compound & space group & case & method & remark & result & experiment \\
\hline
ordered Na₀.₅Li₀.₅BaSb & P6̄2m, no. 189 & - & PBE & - & E_form -0.88 eV atom⁻¹ & - \\
ordered Cd₀.₅Hg₀.₅Se₀.₅Te₀.₅ & R3m, no. 160 & - & PBE & - & ρ 6.444 g cm⁻³; mean distance to the closest neighbouring atom 2.739 Å; a 4.564 Å; lattice parameter c 22.26 Å; shortest Hg nearest-neighbor distance 2.766 Å & - \\
ordered Hf₀.₂₅Zr₀.₂₅Ti₀.₅O₂ & Cm, no. 8 & +2.25% shear strain between [010] and [100] & PBE & doubtful & electron effective mass 1.98 m_e & - \\
cubic BaTiO3 & Pm-3m & - & PBE+U & - & mean atomic volume 13.1 Å^3/atom & volume 12.86 Å³/atom (diffraction) \\
GaNbS4 & P2/m & - & PBE+D3(BJ) & - & a 5.526 Å; unit cell dimension b 3.415 Å; lattice parameter c 6.187 Å; ρ 4.141 g cm⁻³; mean distance to the closest neighbouring atom 2.413 Å; conventional unit cell angle β 92.44 degrees & - \\
InGa5As3Sb3 & Cm & +6.75% shear strain between [100] and [010] & SevenNet-0 (machine-learned potential) & - & E_strain 6.617 meV atom⁻¹; shearing stress (τ) 1.133 GPa & - \\
BrClH₄MnO₂ & Cm, no. 8 & +1.5% uniaxial strain along [010] & r2SCAN & - & magnetic moment per atom 0.56 μ_B/atom & - \\
FeMnNiPt & Pmmm, no. 47 & - & LDA & doubtful: it includes the strain energy of another functional's geometry & E_form -0.11 eV atom⁻¹ & - \\
wurtzite CdS & P63mc & - & LDA & doubtful: the cell may not be fully relaxed & lowest optical phonon frequency at Γ (imaginary shown as negative) 41.94 cm⁻¹ & - \\
FeTaP2I2 & P-6m2 & - & PBE+D3(BJ) & - & magnetic moment per atom 0.24 μ_B/atom & - \\
O₆Pb₂SnTi & Fm3̄m, no. 225 & +1% uniaxial strain along [001] & PBE & - & mean atomic volume 13.3 Å^3/atom & - \\
SnS2 & P42/mnm & - & PBEsol+D3(BJ) & - & theoretical Eg 0.00 eV & SnS2 (hexagonal, P-3m1): band gap 2.3 eV \\
4H-germanium & - & +2.25% biaxial strain in the (0001) plane, other dimensions held & GFN1-xTB (tight binding) & without LO-TO splitting & top zone-centre optical mode 204 cm⁻¹ & Ge (Fd-3m): highest zone-centre phonon 300 cm⁻¹ (at room temperature, by Raman spectroscopy, on intrinsic Ge) \\
B₄CoFe₃ & Pm, no. 6 & -1.2% biaxial strain in the (010) plane & MACE-MPA-0 (machine-learned potential) & - & mean atomic volume 7.7 Å^3/atom & - \\
zinc-blende silicon carbide & - & +3% uniaxial strain along [110] & GLLB-SC & - & hole effective mass (harmonic mean over directions) 0.537 m_e & unstrained SiC (3C, F-43m): hole mass 0.45 m_e \\
ordered BiGa₀.₅In₀.₅S₃ & P6̄m2, no. 187 & +3% uniaxial strain along [0001] & PBEsol & - & mean atomic volume 24.5 Å^3/atom & - \\
In3GaN2As2 & P-4m2 & - & PBEsol & - & D(E) averaged from about 0.4 eV below to about 0.4 eV above EF 0.177 states/eV per atom; isotropic shear modulus μ (Hill approximation) 24.81 GPa; Hill Young's modulus EH 68.00 GPa; c11 109.8 GPa; c12 80.64 GPa; c13 73.03 GPa & - \\
Co₃Mn₃Pt₂ & P4mm, no. 99 & +2% biaxial strain in the (001) plane, other dimensions held & rVV10 & not the ground state & theoretical Eg 0.00 eV & - \\
CoNi₂Si₆ & P3̄m1, no. 164 & -0.5% biaxial strain in the (0001) plane & PBE & - & εzz (z normal to the (0001) plane) 0.273 % & - \\
ordered Ta₀.₅Nb₀.₅C & P4/mmm, no. 123 & - & optB88-vdW & - & B0 311 GPa & - \\
FeZn₁₃ & C2/m, no. 12 & +1% biaxial strain in the (001) plane & LDA & - & D(E) averaged from about 0.4 eV below to about 0.4 eV above EF 0.309 states/eV per atom; spin polarisation near the Fermi level -9.90 %; maximum local spin moment 0.586 μ_B & - \\
C₃GeSi₃Sn & P3m1, no. 156 & - & GFN1-xTB (tight binding) & - & lowest optical phonon frequency at Γ (imaginary shown as negative) 47.12 cm⁻¹ & - \\
CuTa & C2/m, no. 12 & - & PBEsol & - & minimum first-shell distance around Ta 2.509 Å; longest Ta–X distance (X = first-shell neighbor) 3.087 Å & - \\
Co₂FeSn₃ & Cmmm, no. 65 & -0.5% uniaxial strain along [100] & PBEsol & - & a 5.227 Å; unit cell dimension b 8.984 Å; lattice parameter c 4.234 Å; ρ 8.852 g cm⁻³; mean distance to the closest neighbouring atom 2.596 Å; minimum first-shell distance around Fe 2.598 Å & - \\
FeNi & C2/m, no. 12 & -1.5% uniaxial strain along [010] & PBE & - & longest Fe–X distance (X = first-shell neighbor) 2.558 Å; mean transverse strain ε_trans 0.409 % & - \\
MgSe₂Sn & P4mm, no. 99 & - & TASK & - & theoretical minimum direct band gap 1.786 eV & - \\
Cu (copper) & Fm3̄m, no. 225 & - & WC & - & D(E) averaged from about 0.2 eV below to about 0.2 eV above EF 0.300 states/eV per atom; average electron speed at the Fermi level 10.87 10⁵ m/s; direction-averaged Drude plasma frequency 9.043 eV; (ρλ)_avg over directions 6.574 10⁻¹⁶ Ω m² & plasma energy 9.3 eV (bulk, Drude parameter) \\
In2AsSb & R-3m & +1% biaxial strain in the (10-10) plane & PET-OMAD-S (machine-learned potential) & - & E_strain 0.936 meV atom⁻¹; direction-averaged in-plane stress σip (positive for tension) 0.619 GPa & - \\
HfNbO4 & P21/c & - & r2SCAN & doubtful: it includes the strain energy of another functional's geometry & E_form -3.27 eV atom⁻¹ & - \\
Ag₃Cu₃Sn₂ & Pm, no. 6 & +3% biaxial strain in the (001) plane & PBEsol & - & longest Sn–X distance (X = first-shell neighbor) 3.075 Å; εzz (z normal to the (001) plane) -2.369 % & - \\
ordered W₀.₅Mo₀.₅Te₂ & - & nanosheet, -1.5% uniaxial strain in its plane, at right angles to a shortest lattice vector & HSE06@PBE & - & theoretical minimum direct band gap 1.710 eV & - \\
B2 VRu & Pm-3m & - & PBE & - & D(E) averaged from about 0.2 eV below to about 0.2 eV above EF 1.531 states/eV per atom; average electron speed at the Fermi level 3.082 10⁵ m/s; direction-averaged Drude plasma frequency 6.065 eV; (ρλ)_avg over directions 5.012 10⁻¹⁶ Ω m² & - \\